Pt7Cu [Fm-3m, #225], Mg_Pt (next to 2 Cu and 10 Pt), 1 of 28 replaced; r²SCAN; DOS within ~0.4 eV of EF 1.047 states/eV per atom
Mg4IrCu [I422], Cd substituting for Mg, 1 in 32; GGA-PBEsol; energy of substitution 0.2 eV
SnGeTe3(010) [Ima2, #46], 12.6 Å thick; HSE12; calculated E_gap 0.0 eV
enargite-type Cu3SbS4; r²SCAN (remark: doubtful: it includes the strain energy of another functional's geometry); formation energy per atom -0.3 eV per atom [measured: Cu3SbS4 (I-42m): formation enthalpy -248 kJ/mol (powder, 298 K, EMF)]